DFT results

TlMnNi2 (Fm-3m)
functional: WC
lowest ω_opt(Γ) (< 0 if imaginary): 165.4 cm^-1

ruthenium monosilicide (P213), keeping the FeSi lattice
functional: DFT-PBE
computed lowest direct band-gap energy E_dir: 0.272 eV
experiment: unstrained RuSi (P213): band gap 0.26 eV (electrical transport)